{"compound": "Ag1 Au1 Cd1 Ge1 Te4", "space_group": "No. 82", "method": "DFT-LDA", "formation enthalpy [eV per atom]": -0.09}
{"compound": "KMgCdInSe2S2", "space_group": "C2", "method": "DFT-LDA", "cell volume per atom [Å3/atom]": 26.2}
{"compound": "MoP2", "space_group": "Cmc21", "system": "+4.5% shear strain between [001] and [010]", "method": "MACE-MPA-0 (machine-learned potential)", "ΔE vs. the undeformed cell [meV/atom]": 11.40, "shear component of the stress tensor [GPa]": 5.675}
{"compound": "Bi1 In2 Sb1 Se4", "space_group": "No. 10", "system": "+0.8% (001) biaxial strain", "method": "DFT (PBEsol)", "remark": "without LO-TO splitting", "highest-frequency Γ mode without LO–TO splitting [cm^-1]": 134}
{"compound": "Zr2Ga", "space_group": "P63/mmc", "method": "vdW-DF-cx", "formation enthalpy [eV per atom]": -0.49, "measured": "Zr2Ga (I4/mcm): formation enthalpy -160.2 kJ/mol (powder, high-temperature direct synthesis calorimetry)"}
{"compound": "Ba1 Bi2 Mn2", "space_group": "No. 139", "system": "at a pressure of 1.5 GPa", "method": "HISS", "calculated lowest direct bandgap [eV]": 0.945, "largest local spin magnetic moment μ_spin [μ_B]": 4.666, "measured": "Ba1 Bi2 Mn2 (ThCr2Si2-type, I4/mmm) at ambient pressure: ordered moment 3.83 μB (single crystal, for Mn, 4 K, single-crystal neutron diffraction)"}
{"compound": "As1 Bi1 Ca1 Mg1 Sr1", "space_group": "No. 36", "method": "DFT-LDA", "harmonic mean of the directional hole effective masses [mₑ]": 0.283}
{"compound": "CO2", "space_group": "P42/mnm", "method": "rVV10", "remark": "without LO-TO splitting", "highest-frequency Γ mode without LO–TO splitting [cm^-1]": 2274, "measured": "CO2 (alpha-CO2 (cubic), Pa-3): highest zone-centre phonon 2344 cm⁻¹ (film, 65 K, infrared transmission spectroscopy)"}